| compound | symmetry | case | theory | remark | result | experimental value |
|---|---|---|---|---|---|---|
| CdSnAs₂ (cadmium tin arsenide) | P4̄m2, no. 115 | neutral As-on-Sn antisite defect (AsSn), 32-atom cell, from the pure elements | SevenNet-l3i5 (machine-learned potential) | - | formation energy 0.75 eV | - |
| Ag₂Au₃In₂ | P1̄, no. 2 | (001)-oriented surface, 19.8 Å film | MS-B86bl | - | theoretical energy band gap 0.00 eV | - |
| 1T-HfSe2 | P-3m1 | - | LDA | - | theoretical energy band gap 0.34 eV | band gap 1.13 eV (1T octahedral layered) |
| MoTa₃W | C2/m, no. 12 | - | EAM (force field) | - | lowest optical-branch frequency at the BZ center (negative for an imaginary mode) 88.95 cm⁻¹ | - |
| CdO₃Zn₂ | Pm, no. 6 | Fe atom occupying a Zn lattice site (FeZn) (site 2 of 4), 1 in 8 | PBEsol | doubtful: the moment doesn't fit the electron count, so bands are partly filled on this k-mesh | net μ_spin per cell 4.562 μB; largest atomic spin magnetic moment 3.533 μB | - |
| Mg2Pb3S3Se2 | R-3m | - | PBEsol | - | formation energy -0.83 eV/atom | - |
| MgNiPt₂ | I4/mmm, no. 139 | (100)-oriented surface, 5.9 Å film | HSE06 | - | theoretical energy band gap 0.00 eV | - |
| Mo₂Si₅Ti₄ | C2/c, no. 15 | C atom occupying a Si lattice site (CSi) (next to 4 Mo, 2 Si and 4 Ti), 1 in 20 | r2SCAN | - | substitution energy E_sub 3.39 eV | - |
| Ni₃Ta | P6₃/mmc, no. 194 | - | PBEsol+DMFT | - | maximum PM-phase persistent d-shell moment 0.000 μB; max. instantaneous d moment 1.035 μB; m*/m_band 1.175 | - |
| Ir₂Lu₅ | C2/c, no. 15 | (001)-oriented surface, 10.4 Å film | r2SCAN+SOC | - | vacuum work function 3.35 eV | - |
| Ba₂SnTe₃ | P3̄m1, no. 164 | neutral interstitial Li (Liᵢ), 24-atom cell, from the pure elements | r2SCAN | - | formation energy -0.02 eV | - |
| Ba5TaN4F2 | Amm2 | neutral Ba vacancy (4-fold site), 36-atom cell, from the pure elements | r2SCAN | - | formation energy 0.85 eV | - |